Simulation summary

We ran DFT-r2SCAN on ScSb in P4/mmm, #123 and found that its enthalpy of formation is -0.7 eV/atom. As measured, ScSb (Fm-3m) has a formation enthalpy of -224 kJ/mol, or -1.161 eV/atom (298 K, direct synthesis calorimetry). We ran HSE06+D3 on C2H7ClN4O4Se in P-1 and found that its mean atomic volume is 11 Å^3/atom. We ran DFT-HSE06 on Li$_2$MgBr$_4$ in Cmmm, #65 and found that its calculated bandgap is 5.8 eV. When HfZr$_4$MoSi$_4$ in P4/m, #83 is calculated with MACE-MPA-0 (machine-learned potential) (remark: without LO-TO splitting), the highest-frequency Γ mode without LO–TO splitting is 364 cm-1. When K$_2$SnHfSe$_4$ in Imma, #74 is calculated with DFT-r2SCAN, the enthalpy of formation is -1.3 eV/atom. When Co$_2$B in I4/mcm, #140 (+1% uniaxial strain along [110], other dimensions held) is calculated with optB86b-vdW, the magnetization M is 0.6 μB/atom. Experiment gives unstrained Co2B (I4/mcm) a saturation moment per atom of 0.5222 μB (single crystal, easy-axis spontaneous magnetization from Arrott-Belov plots). We ran DFT-r2SCAN on La$_2$PdPtAl$_2$N$_2$ in P2$_1$/m, #11 and found that its enthalpy of formation is -1.3 eV/atom. We ran DFT-r2SCAN on CsCr$_5$Se$_8$ in C2/m, #12 and found that its largest on-site spin moment is 3.198 μB. We ran DFT-HSE06 on GaBP2 in P-4m2 (on the lattice of GaBAs2) and found that its calculated bandgap is 1.5 eV. When Hf$_4$C$_2$TeSe in P$\bar{6}$m2, #187 is calculated with DFT-PBEsol, the bulk modulus B$_0$ is 164 GPa. We ran r2SCAN+rVV10 on Pt$_2$Cu$_2$Mn in R$\bar{3}$m, #166 (remark: not the ground state) and found that its enthalpy of formation is 0.0 eV/atom. We ran DFT-r2SCAN on WTa$_2$Co in R$\bar{3}$m, #166 and found that its DOS near E$_F$ (about ±0.2 eV) is 1.015 states/eV per atom and its mean Fermi speed is 3.109 10⁵ m/s. When LaLuAl$_2$O$_6$ in P4/mmm, #123 is calculated with DFT-r2SCAN, the unit cell dimension a is 3.722 Å, the lattice parameter c is 7.441 Å, the ρ is 7.471 g/cm^3 and the average distance from each atom to its closest neighbor is 2.001 Å. When RuAl$_2$ in I4/mmm, #139 is calculated with revTPSS, the mean atomic volume is 14 Å^3/atom. When C$_9$H$_{11}$ClN$_2$O in P$\bar{1}$, #2 (at 1.5 GPa) is calculated with HSE06+D3, the calculated smallest direct gap is 3.631 eV. We ran SevenNet-0 (machine-learned potential) on Zn$_3$CuS$_4$ in P$\bar{4}$3m, #215 (+2% uniaxial strain along [111]) and found that its mean atomic volume is 20 Å^3/atom.